Within PET-MAD-S 1.6 (machine-learned potential), TaNbO<sub>5</sub> [Pmc2<sub>1</sub>, #26] is found to have a volume of 17.9 Å³/atom. CdTiBi2 [R3m] (on the lattice of CdTiSb2) was studied in PW91 (remark: doubtful: the gap is so narrow that the bands may be crossed or inverted), where its calculated smallest direct gap equals 0.430 eV. Experiment gives unstrained ZnSiO3 (C2/c) a volume of 11.05 Å³/atom (diffraction). Within PBE, ZnSiO<sub>3</sub> [Ibam, #72] (-1.2% uniaxial strain along [001]) is found to have a volume of 14.4 Å³/atom. Within GFN1-xTB (tight binding), ordered TiS<sub>1.5</sub>Se<sub>0.5</sub> [P3m1, #156] (remark: doubtful: it relaxed to a cell whose proportions differ from the given one's by over 8%) is found to have a lowest optical phonon at the zone centre (negative if imaginary) of 17.79 cm⁻¹. Within PBE, InAlO<sub>3</sub> [Pm-3m, #221] is found to have a density of states within about 0.2 eV of the Fermi level of 0.270 states/eV per atom, a shear modulus (Hill average) of 81.54 GPa, a Young's modulus (Hill average) of 212.4 GPa, an elastic constant C11 of 265.6 GPa, an elastic constant C12 of 136.1 GPa and an elastic constant C44 of 95.11 GPa. Within r2SCANh, rhombohedral FeF<sub>3</sub> [R-3c, #167] is found to have a net magnetic moment of 0.00 μB/atom. Within PBE, CaGaGeH [P3m1, #156] (remark: doubtful) is found to have a mean distance to the nearest neighbour of 2.103 Å. ordered Ga<sub>0.5</sub>Al<sub>0.5</sub>P<sub>0.5</sub>Sb<sub>0.5</sub> [P3m1, #156] was studied in GW (G₀W₀@PBE), where its calculated band gap equals 0.77 eV. In experiments on CsPbCl3 (Pm-3m), the shear modulus is 5.67 GPa (cubic perovskite, 323 K, Hill average of single-crystal constants, pulse ultrasonic elastic constants) and the C44 is 5.04 GPa (by ultrasound). Within vdW-DF2, cubic CsPbCl<sub>3</sub> is found to have a shear modulus (Hill average) of 10.51 GPa, a Young's modulus (Hill average) of 27.77 GPa, an elastic constant C11 of 57.54 GPa, an elastic constant C12 of 10.02 GPa and an elastic constant C44 of 5.65 GPa. Within PET-MAD-S 1.6+D3(BJ) (machine-learned potential), GaAlO<sub>3</sub> [R-3, #148] is found to have a volume of 9.0 Å³/atom. ordered LaRu<sub>3</sub>Si<sub>0.5</sub>Ge<sub>1.5</sub> [P-6m2, #187] (-3.6% biaxial strain in the (0001) plane) was studied in PBEsol (remark: doubtful), where its energy relative to the unstrained cell equals 41.68 meV/atom. Experimentally, GaP (zincblende, F-43m) has a smallest direct gap of 2.8 eV (0 K). GaP [R-3m, #166] was studied in PBE, where its calculated smallest direct gap equals 1.206 eV. PtRhAl<sub>4</sub> [P4/mmm, #123] (+4.5% uniaxial strain along [100], other dimensions held) was studied in PBEsol, where its mean distance to the nearest neighbour equals 2.570 Å, its shortest distance from Pt to its first shell of neighbours equals 2.566 Å and its longest distance from Pt to its first shell of neighbours equals 2.776 Å. Pb3Ge13 [P3m1] (+2.25% shear strain between [1-100] and [0001]) was studied in PBE+SOC, where its density of states within about 0.4 eV of the Fermi level equals 0.183 states/eV per atom. Within PBE, TiMoNi<sub>2</sub>Si<sub>4</sub> [P2/m, #10] is found to have a formation energy of -0.40 eV/atom. Within PBE+D3(BJ), Nb<sub>3</sub>MoS<sub>7</sub>Se [P3m1, #156] (+1.5% biaxial strain in the (0001) plane, other dimensions held) is found to have an energy relative to the unstrained cell of 5.707 meV/atom and a mean in-plane stress, positive in tension of 3.494 GPa.